1. Th3P4-type Hf3N4: B3LYP bulk modulus 161 GPa; vs lab value: bulk modulus 227 GPa (powder, compression measurements)
2. O'3-NaNiO2: DFT (PBEsol) bulk modulus 123 GPa; vs lab value: bulk modulus 119.6 GPa (monoclinic Jahn-Teller distorted layered, 290 K, high-pressure neutron powder diffraction)
3. CaIrO3 (#63): optB86b-vdW (remark: in its own antiferromagnetic order) magnetic moment 0.00 μB per atom; vs lab value: saturation moment per atom 0.008 μB (polycrystal, 5 K, SQUID magnetometry)
4. cubic Laves phase HfCo2: BEEF-vdW volume 13.8 Å³ per atom; vs lab value: volume 13.68 Å³/atom (diffraction)
5. rock-salt SrO (#225): vdW-DF-cx bulk modulus 93 GPa; vs lab value: bulk modulus 91 GPa (halite, 298 K, isothermal)
6. C15 HfV2 (Fd-3m): DFT-LDA formation energy 0.03 eV per atom
7. rock-salt RbH: r2SCANh theoretical least direct gap 3.92 eV; vs lab value: band gap 4.91 eV (powder, optical transmission)
8. sphalerite ZnTe: r2SCANh electronic permittivity 7.38; vs lab value: electronic permittivity 7.3 (zincblende)
9. perovskite NdScO3: r2SCAN+D4 elastic constant C33 297 GPa, elastic constant C44 91.1 GPa, elastic constant C66 108 GPa
10. AlB2-type CrB2 (P6/mmm): RPBE longitudinal speed of sound 9.57 km/s, transverse speed of sound 5.90 km/s, Debye temperature 966 K; vs lab value: Debye temperature 570 K (calorimetric, low temperature, acoustic modes only convention, low-temperature heat capacity)
11. HfAg (#129): r2SCAN0 volume 19.4 Å³ per atom
12. hcp Sc: r2SCANh volume 25.0 Å³ per atom; vs lab value: volume 24.97 Å³/atom (diffraction)